DFT results

formula & space group & experimental value & theory & calculated band gap [eV] \\
\hline
CuInSSe & R3m, no. 160 & CuInSSe (alloy, I-42d): band gap 1.2 eV & HSE06 hybrid DFT & 0.32 \\